* Sn₃Si₄Ge₇ (R3m), ordered, space group R3m, 43% unlike pairs: AM05 energy measured from that of the R3m ordering with an unlike-pair fraction of 29% -0.405 meV/atom
* SnMg₂O₄ (Cmc2₁): DFT (r2SCAN) (remark: doubtful) directional harmonic mean hole mass ⟨1/mh*⟩⁻¹ 1.749 m₀
* Ta₈Si (I4/mmm): r2SCAN+SOC average volume per atom 17.5 A^3/atom
* FeBi₂ScO₆ (R-3), lattice fixed to that of TiBi₂FeO₆: LDA+U maximum site-projected spin moment 4.150 Bohr magnetons
* RbCrVCl6 (P-31m): PET-OMat-S (machine-learned potential) bulk elastic modulus 18 GPa
* AlGaZnS₄ (I-4), -2.4% isotropic strain within the (001) plane: DFT (r2SCAN) (remark: doubtful) me* 0.31 m₀
* Al₂CaAs₂ (R-3m): r2SCAN-L average volume per atom 23.1 A^3/atom
* CsZn2I5 (C2): AM05 (remark: doubtful) directional harmonic mean hole mass ⟨1/mh*⟩⁻¹ 1.236 m₀
* CaSi₂ (P4₃32), lattice fixed to that of SrSi₂: PET-OMAD-S (machine-learned potential) (remark: without LO-TO splitting) ω_max(Γ) 407 cm⁻¹; vs observed: unstrained CaSi2 (layered Zintl phase, R-3m): highest zone-centre phonon 415 cm⁻¹ (powder, Raman spectroscopy)
* CdK₂GeTe₄ (I-42m): DFT (r2SCAN) ΔEf -0.73 eV/atom
* Co₄LuNaO₈ (F-43m): CHGNet 0.3.0 (machine-learned potential) average volume per atom 10.8 A^3/atom
* Pb2SeS (P4/mmm), +3% shear strain between [001] and [110]: OFR2 elastic strain energy 1.406 meV/atom, shear stress σs 0.551 GPa
* cubic K₂TeCl₆, lattice fixed to that of Rb₂TeCl₆: DFT-PBEsol average nearest-neighbor distance 2.776 Å, mean distance d_avg of the 12 nearest atoms from the K site 3.607 Å
* MgAuNb (P6₃/mmc): DFT-PBEsol bulk elastic modulus 131 GPa
* SnSrNa₂Se₄ (I-42m): WC average volume per atom 28.6 A^3/atom
* HgZnSeTe (Pmm2): PET-OMat-S (machine-learned potential) wavenumber of the lowest-lying optical phonon at the Brillouin zone centre (negative if imaginary) 30.82 cm⁻¹
* Cd₄CaSr₃O₈ (Pm), lattice fixed to that of Sr₃CaZn₄O₈: hybrid DFT (HSE06) calculated direct band gap 2.286 eV
* GaCuMg₄ (I422), P = 6 GPa: DFT (r2SCAN) average DOS within approximately ±0.2 eV of the Fermi level 0.330 states/eV per atom
* alpha-AgGaO2 (R-3m): TASK me* 0.38 m₀
* AgPdSr₂ (Fm-3m): MACE-MPA-0 (machine-learned potential) Hill-averaged shear modulus GH 14.20 GPa, Hill-averaged Young's modulus 36.85 GPa, energy relative to the P21/m phase 68.09 meV/atom, polycrystalline Poisson's ratio ν (Hill average) 0.298, polycrystalline longitudinal sound velocity 2.933 km/s, transverse acoustic velocity vT in polycrystalline form 1.574 km/s
* MoNbC₂ (P-6): DFT-PBEsol average volume per atom 10.7 A^3/atom
* alpha-SrSiO3 (C2/c), +2.4% uniaxial strain along [010], other dimensions held: DFT-PBEsol (remark: doubtful) directional harmonic mean hole mass ⟨1/mh*⟩⁻¹ 4.275 m₀
* SiGeSb₂Se₆ (R-3), ordered, space group R-3, 100% unlike pairs: revPBE0 (remark: doubtful: it includes the strain energy of another functional's geometry) energy relative to the R3 ordering -0.062 meV/atom
* Ni₂Pt₃Fe (Cmmm): PBEsol+DMFT largest paramagnetic-state d-shell local moment at long times 2.823 Bohr magnetons, largest instantaneous d-shell magnetic moment 2.990 Bohr magnetons
* BiInRb₂Br₆ (Fm-3m), lattice fixed to that of Rb₂InBiI₆: evGW0@r2SCAN strong-absorption edge at α = 10 × 10⁴ cm⁻¹ 3.742 eV, reflectance at 589 nm 9.762 %, index of refraction at 589 nm 1.909, imaginary refractive index (589 nm) 0.000, index of refraction at 193 nm 1.079, imaginary refractive index (193 nm) 1.012
* MnKFrF₅ (Pmmm): hybrid DFT (HSE06) lattice parameter along the a axis 4.193 Å, lattice parameter b 5.832 Å, cell length c 6.703 Å, crystal density 4.173 g/cm3, average nearest-neighbor distance 2.189 Å, shortest Fr–X distance (X in the first shell) 3.215 Å
* Cu₂MgCaSb₂ (P-3m1): DFT (r2SCAN) ΔEf -0.51 eV/atom
* stannite ZnCu₂SiTe₄, -1.5% isotropic strain within the (110) plane: DFT (r2SCAN) elastic strain energy 4.371 meV/atom, mean in-plane normal stress in the tension-positive convention -1.699 GPa
* K2SrPbI6 (Fm-3m), on the lattice of K2CaPbI6: DFT-PBEsol directional harmonic mean hole mass ⟨1/mh*⟩⁻¹ 0.675 m₀
* NbLu₂LaO₇ (Cmcm): r2SCANh calculated direct band gap 4.236 eV
* Ni₅PtCo₄ (C2/m): BEEF-vdW average DOS within approximately ±0.2 eV of the Fermi level 1.088 states/eV per atom, spin polarisation near the Fermi level -72.59 %, maximum site-projected spin moment 1.725 Bohr magnetons
* Hf3TiRh4Si4 (P-1): PET-OMAD-S (machine-learned potential) bulk elastic modulus 180 GPa